[r2SCAN+rVV10] MnNi6As (space group P4/mmm): largest site-resolved magnetic moment = 3.54 Bohr magnetons, volume magnetization μ0M = 0.91 T, abs((N_↑ − N_↓)/(N_↑ + N_↓)) at EF = 28 %, E(lowest non-FM order) − E(FM) = 33 meV per magnetic atom
[DFT (r2SCAN)] MnRhGe (space group Ima2): largest site-resolved magnetic moment = 3.93 Bohr magnetons, abs((N_↑ − N_↓)/(N_↑ + N_↓)) at EF = 36 %, E(lowest non-FM order) − E(FM) = 51 meV per magnetic atom
[r2SCAN+U] PbVO3 (space group P4mm): largest site-resolved magnetic moment = 0.71 Bohr magnetons, volume magnetization μ0M = 0.00 T, E(lowest non-FM order) − E(FM) = -16 meV per magnetic atom
[DFT (r2SCAN)] Dy2Fe14Al3 (space group R-3m) (remark: 4f moments left out): largest site-resolved magnetic moment = 2.80 Bohr magnetons, volume magnetization μ0M = 1.48 T, abs((N_↑ − N_↓)/(N_↑ + N_↓)) at EF = 58 %, E(lowest non-FM order) − E(FM) = 38 meV per magnetic atom
[DFT (r2SCAN)] Co5Ru2Si (space group Pbam): largest site-resolved magnetic moment = 1.93 Bohr magnetons, volume magnetization μ0M = 1.35 T, abs((N_↑ − N_↓)/(N_↑ + N_↓)) at EF = 14 %
[r2SCAN+U] Co2As2O5 (space group P-1) (remark: the magnetic order is undecided): largest site-resolved magnetic moment = 2.60 Bohr magnetons, volume magnetization μ0M = 0.29 T, E(lowest non-FM order) − E(FM) = -3 meV per magnetic atom
[r2SCAN+U] MnVSbO6 (space group Pbcn) (remark: the magnetic order is undecided): largest site-resolved magnetic moment = 4.14 Bohr magnetons, volume magnetization μ0M = 0.59 T, E(lowest non-FM order) − E(FM) = 0.0 meV per magnetic atom
[DFT (r2SCAN)] MnCo5Al4 (space group P4/mmm) (remark: the magnetic order is undecided): largest site-resolved magnetic moment = 3.17 Bohr magnetons, volume magnetization μ0M = 0.49 T, abs((N_↑ − N_↓)/(N_↑ + N_↓)) at EF = 40 %, E(lowest non-FM order) − E(FM) = 0.0 meV per magnetic atom
[DFT (r2SCAN)] Sc5O (space group C2/c) (remark: the magnetic order is undecided): largest site-resolved magnetic moment = 0.08 Bohr magnetons, volume magnetization μ0M = 0.08 T, abs((N_↑ − N_↓)/(N_↑ + N_↓)) at EF = 4 %
[DFT (r2SCAN)] RbMn2Te4 (space group P2/m) (remark: the magnetic order is undecided): largest site-resolved magnetic moment = 3.97 Bohr magnetons, volume magnetization μ0M = 0.34 T, abs((N_↑ − N_↓)/(N_↑ + N_↓)) at EF = 90 %, E(lowest non-FM order) − E(FM) = 2 meV per magnetic atom
[r2SCAN+U] MgNi4O8 (space group R-3m): largest site-resolved magnetic moment = 1.71 Bohr magnetons, volume magnetization μ0M = 0.00 T, E(lowest non-FM order) − E(FM) = -4 meV per magnetic atom
[r2SCAN+U] V3Si2O8 (space group Pc): largest site-resolved magnetic moment = 1.94 Bohr magnetons, volume magnetization μ0M = 0.00 T, E(lowest non-FM order) − E(FM) = -93 meV per magnetic atom
[DFT (r2SCAN)] MnFeCoAl (space group F-43m): largest site-resolved magnetic moment = 3.19 Bohr magnetons, volume magnetization μ0M = 0.73 T, abs((N_↑ − N_↓)/(N_↑ + N_↓)) at EF = 90 %, E(lowest non-FM order) − E(FM) = -63 meV per magnetic atom [observed: saturation moment per atom = 0.775 μB (5 K, SQUID magnetometry)]
[DFT (r2SCAN)] NbNi15Al4 (space group P4/mmm) (remark: the magnetic order is undecided): largest site-resolved magnetic moment = 0.40 Bohr magnetons, volume magnetization μ0M = 0.14 T, abs((N_↑ − N_↓)/(N_↑ + N_↓)) at EF = 64 %, E(lowest non-FM order) − E(FM) = 0.0 meV per magnetic atom
[DFT (r2SCAN)] Sc2Co3Cu (space group R-3m): largest site-resolved magnetic moment = 1.60 Bohr magnetons, volume magnetization μ0M = 0.47 T, abs((N_↑ − N_↓)/(N_↑ + N_↓)) at EF = 2 %, E(lowest non-FM order) − E(FM) = 12 meV per magnetic atom
[DFT (r2SCAN)] YMn2Si2 (space group I4/mmm): largest site-resolved magnetic moment = 2.37 Bohr magnetons, volume magnetization μ0M = 0.00 T, abs((N_↑ − N_↓)/(N_↑ + N_↓)) at EF = 0.00 %, E(lowest non-FM order) − E(FM) = -28 meV per magnetic atom [observed: ordered moment = 2.4 μB (for Mn, 80 K, neutron powder diffraction)]
[r2SCAN+U] Sr2Ti6O13 (space group C2/m): largest site-resolved magnetic moment = 0.47 Bohr magnetons, volume magnetization μ0M = 0.00 T, E(lowest non-FM order) − E(FM) = -59 meV per magnetic atom
[DFT (r2SCAN)] Mn2ZnGa (space group P4/mmm): largest site-resolved magnetic moment = 3.65 Bohr magnetons, volume magnetization μ0M = 0.00 T, abs((N_↑ − N_↓)/(N_↑ + N_↓)) at EF = 0.00 %, E(lowest non-FM order) − E(FM) = -55 meV per magnetic atom
[DFT (r2SCAN)] TmCrB4 (space group Pbam) (remark: 4f moments left out): largest site-resolved magnetic moment = 1.56 Bohr magnetons, volume magnetization μ0M = 0.00 T, abs((N_↑ − N_↓)/(N_↑ + N_↓)) at EF = 0.00 %, E(lowest non-FM order) − E(FM) = -205 meV per magnetic atom
[DFT (r2SCAN)] inverse trirutile Mn2TeO6 (space group P21/c) (remark: the magnetic order is undecided): largest site-resolved magnetic moment = 3.38 Bohr magnetons, volume magnetization μ0M = 0.00 T, E(lowest non-FM order) − E(FM) = -2 meV per magnetic atom
[r2SCAN+U] Ag2Cu2O3 (space group I41/amd): largest site-resolved magnetic moment = 0.63 Bohr magnetons, volume magnetization μ0M = 0.00 T, E(lowest non-FM order) − E(FM) = -27 meV per magnetic atom
[DFT (r2SCAN)] Mn2AlCr3S8 (space group R-3m): largest site-resolved magnetic moment = 4.13 Bohr magnetons, volume magnetization μ0M = 0.00 T, E(lowest non-FM order) − E(FM) = -8 meV per magnetic atom
[PBE0] Ca4IrO6 (space group R-3c) (remark: the magnetic order is undecided): largest site-resolved magnetic moment = 0.50 Bohr magnetons, volume magnetization μ0M = 0.08 T, E(lowest non-FM order) − E(FM) = -1 meV per magnetic atom [observed: ordered moment = 0.42 μB (for Ir, taking the moments' arrangement from a calculation, at 4 K, by neutron diffraction, on a powder)]
[DFT (r2SCAN)] Fe13Rh3 (space group P4/mmm): largest site-resolved magnetic moment = 3.04 Bohr magnetons, volume magnetization μ0M = 2.30 T, abs((N_↑ − N_↓)/(N_↑ + N_↓)) at EF = 49 %, E(lowest non-FM order) − E(FM) = 142 meV per magnetic atom
[r2SCAN+U] Li3Hf2V3O10 (space group P-1): largest site-resolved magnetic moment = 1.53 Bohr magnetons, volume magnetization μ0M = 0.00 T, E(lowest non-FM order) − E(FM) = -11 meV per magnetic atom
[DFT (r2SCAN)] Ca5Sn3H (space group I4/mcm) (remark: the magnetic order is undecided): largest site-resolved magnetic moment = 0.07 Bohr magnetons, volume magnetization μ0M = 0.03 T, abs((N_↑ − N_↓)/(N_↑ + N_↓)) at EF = 17 %, E(lowest non-FM order) − E(FM) = 1 meV per magnetic atom
[DFT (r2SCAN)] Ba2NbS4 (space group I4/mmm): largest site-resolved magnetic moment = 0.35 Bohr magnetons, volume magnetization μ0M = 0.00 T, abs((N_↑ − N_↓)/(N_↑ + N_↓)) at EF = 0.00 %, E(lowest non-FM order) − E(FM) = -5 meV per magnetic atom
[DFT (r2SCAN)] rutile VO2 (space group P42/mnm): largest site-resolved magnetic moment = 0.89 Bohr magnetons, volume magnetization μ0M = 0.40 T, abs((N_↑ − N_↓)/(N_↑ + N_↓)) at EF = 100 %, E(lowest non-FM order) − E(FM) = 20 meV per magnetic atom
[hybrid DFT (HSE06)] Li3FeAl2O6 (space group C2/m) (remark: the magnetic order is undecided): largest site-resolved magnetic moment = 4.02 Bohr magnetons, volume magnetization μ0M = 0.00 T, E(lowest non-FM order) − E(FM) = 0.0 meV per magnetic atom
[DFT (r2SCAN)] Mn3Fe2 (space group R-3m) (remark: the magnetic order is undecided): largest site-resolved magnetic moment = 3.60 Bohr magnetons, volume magnetization μ0M = 0.00 T, abs((N_↑ − N_↓)/(N_↑ + N_↓)) at EF = 0.00 %, E(lowest non-FM order) − E(FM) = -49 meV per magnetic atom
[DFT (r2SCAN)] TiVMoSe4 (space group Cm): largest site-resolved magnetic moment = 2.01 Bohr magnetons, volume magnetization μ0M = 0.00 T, E(lowest non-FM order) − E(FM) = -59 meV per magnetic atom
[DFT (r2SCAN)] ZrMn6Ga2Sn4 (space group P6/mmm): largest site-resolved magnetic moment = 3.63 Bohr magnetons, volume magnetization μ0M = 0.00 T, abs((N_↑ − N_↓)/(N_↑ + N_↓)) at EF = 0.00 %, E(lowest non-FM order) − E(FM) = -16 meV per magnetic atom